Computed values

With r²SCAN+D3(BJ)-ATM+SOC, we obtain for HfTaGe (space group Ima2, #46) a heat of formation of -0.55 eV atom⁻¹.
With DFT-r2SCAN, we obtain for NbPtIr4 (space group F-43m) (remark: without LO-TO splitting) a highest-frequency Γ mode without LO–TO splitting of 305 cm⁻¹.
Calculations on MnPd$_2$PtO$_6$ (space group Cmmm, #65) (biaxial ε$_∥$ = -0.75%, (001) plane) with DFT-r2SCAN yield a lowest zone-centre optic mode frequency (negative when imaginary) of 129.8 cm⁻¹.
Calculations on CuPtSb (space group F$\bar{4}$3m, #216) with rSCAN yield a heat of formation of -0.23 eV atom⁻¹.
With DFT-HSE06, we obtain for LiRh (space group P$\bar{6}$m2, #187) (remark: doubtful) a mean Fermi speed of 5.628 10⁵ m/s.
With DFT-HSE06, we obtain for Be$_2$CdSe$_2$Te (space group Cmc2$_1$, #36) a calculated lowest direct band-gap energy E$_{dir}$ of 2.703 eV.
With HSE12s, we obtain for Ti3Au (space group P4/mmm) a calculated band gap of 0.00 eV. In the lab, Ti3Au (A15, Pm-3n) shows a band gap of 0 eV (a metal, no gap).
With SCAN+rVV10, we obtain for Sb4AlP4As (space group I-4m2) a calculated band gap of 0.00 eV.
Calculations on h-BN (under 4 GPa pressure) with GFN1-xTB (tight binding) yield a V/N of 8.1 Å3/atom. When BN (P63/mmc) at ambient pressure is measured, the volume is 9.04 Å³/atom (diffraction).
Calculations on Mg3BN3 (space group P4/mmm) with MACE-MPA-0 (machine-learned potential) (remark: without LO-TO splitting) yield a highest-frequency Γ mode without LO–TO splitting of 1762 cm⁻¹.
Calculations on CrAu$_4$ (space group C2/m, #12) with HISS yield a calculated band gap of 0.00 eV.
Calculations on Mg2Cd2Te3S (space group Cm) with DFT-PBEsol yield a bulk modulus of 42 GPa.
With DFT-PBEsol, we obtain for InBN$_2$ (space group P$\bar{4}$m2, #115) (biaxial ε$_∥$ = +0.75%, (110) plane) a ΔE vs. the undeformed cell of 1.145 meV atom⁻¹ and an average in-plane stress (tensile positive) of 2.609 GPa.
With PET-OMat-S (machine-learned potential), we obtain for Pr₂Fe₃CuB₄ (space group C222, #21) a heat of formation of -0.29 eV atom⁻¹.
With HISS, we obtain for Ta2MoVC4 (space group Pmm2) a calculated band gap of 0.00 eV.
With PET-MAD-S 1.6 (machine-learned potential), we obtain for Ga$_2$SnTe (space group I$\bar{4}$2d, #122) a bulk modulus of 40 GPa.
Calculations on Ga$_2$Al$_2$N$_3$Sb (space group Cmm2, #35) with PBEsol+D3(BJ) (remark: doubtful: it includes the strain energy of another functional's geometry) yield a heat of formation of -0.29 eV atom⁻¹.
With SevenNet-0 (machine-learned potential), we obtain for Sc$_6$Pd$_3$LiAg$_2$ (space group Immm, #71) a heat of formation of -0.58 eV atom⁻¹.
Calculations on HfSnO4 (space group Cmmm) (+0.5% biaxial strain in the (001) plane) with SevenNet-0 (machine-learned potential) yield a V/N of 12.7 Å3/atom.
Calculations on Co$_3$PtSi$_4$ (space group R3, #146) with PET-OMat-S (machine-learned potential) yield a Hill-averaged shear modulus G$_H$ of 75.48 GPa, an E$_{Hill}$ of 201.8 GPa, an elastic modulus C$_{11}$ of 307.4 GPa, an elastic modulus C$_{12}$ of 154.6 GPa, an elastic modulus C$_{13}$ of 147.3 GPa and an elastic modulus C$_{33}$ of 348.8 GPa.
Calculations on In$_2$Al$_2$PAs$_3$ (space group P$\bar{4}$m2, #115) with DFT-r2SCAN yield a heat of formation of -0.49 eV atom⁻¹.
With DFT-PBEsol, we obtain for CsKSb$_2$SSe$_3$ (space group P1, #1) ((001)-plane biaxial strain: -2.25%, cell clamped out of plane) a ΔE vs. the undeformed cell of 2.621 meV atom⁻¹ and an average in-plane stress (tensile positive) of -0.545 GPa.
With SevenNet-l3i5+D3(BJ) (machine-learned potential), we obtain for Zn$_2$GeO$_4$ (space group Imma, #74) (remark: without LO-TO splitting) a highest-frequency Γ mode without LO–TO splitting of 660 cm⁻¹. In the lab, Zn2GeO4 (R-3) shows a highest zone-centre phonon of 802 cm⁻¹ (micro-Raman).
Calculations on TaNbC2 (space group P-6) with DFT-r2SCAN yield a heat of formation of -0.19 eV atom⁻¹.